Calculated properties

Compound, Space group, Case, experiment, Method, Remark, Result
hexagonal Sc₂Fe₃Ru, P6₃/mmc, "neutral Fe monovacancy, Fe-rich growth conditions", -, r2SCAN+rVV10, -, defect formation enthalpy ΔHf 2.38 eV
monoclinic Mg₂Si₂Sb₃P, C2, -, -, HSE06, -, formation energy -0.19 eV per atom
orthorhombic HfSe₅, Cmcm, -, -, r2SCAN+rVV10, -, formation energy -0.75 eV per atom
α-PbO2-type stannic oxide, Pbcn, -, -, r2SCANh, -, total magnetic moment per atom 0.00 μB per atom
orthorhombic LaAg₂Bi₂, Cmcm, -, -, r2SCAN+rVV10, -, D_calc 9.90 g/cm^3; formation energy ΔEcp relative to the most competing phases 30 meV/atom; cohesion energy 3.64 eV per atom; electronic DOS g(EF) 0.26 per eV per atom
hexagonal Hf₃Ta₂Ge₃, P6₃/mcm, (0001)-oriented surface, -, the study of adsorption in HSE06 (starting from r2SCAN's structures), -, ΔE_H* (HSE06) -1.634 eV
orthorhombic GaOF, Pnma, -, -, r²SCAN, -, D_calc 5.11 g/cm^3; formation energy ΔEcp relative to the most competing phases 22 meV/atom; cohesion energy 4.61 eV per atom
4H-Ag, P63/mmc, -, "Ag (phase not stated): band gap = 0 eV (a metal, no gap)", r2SCAN+rVV10, -, calculated band-gap energy 0.00 eV
cubic V₃Cr₃C, Fd3̄m, -, -, r²SCAN, -, total magnetic moment per atom 0.00 μB per atom
cubic Sc₃₁IrAg₃₂, Im3̄m, -, -, r²SCAN, -, shear modulus μ 28 GPa; tensile modulus 77 GPa
Ba2Zn4Sn3Si, P4mm, -, -, r²SCAN, -, formation energy -0.41 eV per atom
orthorhombic PtSi₂, Pnnm, -, -, r²SCAN, -, shear modulus μ 79 GPa; tensile modulus 203 GPa
orthorhombic HfTi₂Ge, Cmcm, -, -, PBEsol, -, formation energy -0.55 eV per atom
tetragonal HeCa₃Al₂O₆, I4/mmm, (101)-oriented surface, -, r²SCAN, -, surface energy σ 0.89 J m⁻²
alpha-thorium orthosilicate, -, -, -, HSE06, -, static εr 12.1
cubic ScIr₃B, Pm3̄m, (111)-oriented surface, -, r2SCAN+rVV10, -, surface energy σ 2.48 J m⁻²
Ti4Mo2Si5, Ibam, (101) surface, -, r²SCAN, -, surface energy σ 2.17 J m⁻²
Y7AlCr8Te8O48, P-1, (-1101) surface, -, r2SCAN+U, may be polar, surface energy σ 1.29 J m⁻²
monoclinic Ba₂₄Sc₂₃GaO₆₀, Pm, -, -, r²SCAN, -, total magnetic moment per atom 0.00 μB per atom
rhombohedral UHfNb₂C₄, R3m, -, -, r²SCAN, -, bulk modulus 234 GPa
monoclinic potassium chromium trifluoride, -, -, volume = 14.55 Å³/atom (diffraction), r2SCAN+U, -, volume per atom 14.6 A^3/atom
Mn2FeAl3, P4/mmm, (113) surface, -, r²SCAN, -, "r2SCAN E_ads(NH₃, molecular) -1.09 eV"
monoclinic LaSbO₃, P2₁/m, -, -, r²SCAN, -, volume per atom 16.1 A^3/atom
trigonal Li₂TeCl₆, P3̄1m, -, -, r2SCAN+rVV10, -, volume per atom 23.0 A^3/atom
hexagonal Ti₄AlC₃, P6₃/mmc, Rh at infinite dilution, -, r²SCAN, -, Rh solution enthalpy 0.09 eV; solution enthalpy ΔH_sol of Rh at the solid solubility limit 2.04 eV; Rh-induced volume change per dopant atom -3.0 Å³
tetragonal NaTbSe₂, I4₁/amd, -, -, rev-vdW-DF2, -, formation energy -1.71 eV per atom
rhombohedral Y₃MnNi₈, R3m, -, -, r²SCAN, -, volume per atom 14.3 A^3/atom
orthorhombic KP (potassium monophosphide), P2₁2₁2₁, -, -, r²SCAN, -, bulk modulus 21 GPa
β-TiCu₃, -, -, -, r²SCAN, -, ΔE for the lowest-energy site swap of two unlike atoms 1.15 eV
HfTa5Mo6, Immm, -, -, PBEsol, -, formation energy -0.15 eV per atom
spinel calcium chromite, -, -, -, r2SCAN+U, -, calculated Eg^dir 3.01 eV
monoclinic La₃Rh₇As₄, C2/m, (111)-oriented surface, -, r²SCAN, -, electron work function 3.56 eV